Computed values

the zirconium iron telluride Zr$_{6}$FeTe$_{2}$ (P-62m) (-3% (0001) biaxial strain) was studied in DFT (PBE), where its lattice constant a equals 7.599 Å, its lattice constant c equals 3.715 Å, its density equals 7.673 g/cm³, its mean distance to the nearest neighbour equals 2.799 Å, its shortest distance from Fe to its first shell of neighbours equals 2.597 Å and its longest distance from Fe to its first shell of neighbours equals 2.597 Å. When unstrained Zr6FeTe2 (P-62m) is measured, a = 7.752, c = 3.626 Å (single crystal, single-crystal diffraction).
the Ti-Co-Ir-Al compound TiCoIrAl (Pmmm) (+2% (010) biaxial strain) was studied in SevenNet-l3i5 (machine-learned potential), where its energy relative to the unstrained cell equals 9.148 meV/atom and its mean in-plane stress, positive in tension equals 5.186 GPa.
Nb2WCN2 (Imm2) was studied in SevenNet-l3i5 (machine-learned potential), where its volume equals 11.1 Å³ per atom.
Within GFN1-xTB (tight binding), In$_{6}$N$_{5}$P (Cm) (remark: without LO-TO splitting) is found to have a top optical phonon of 429 cm⁻¹.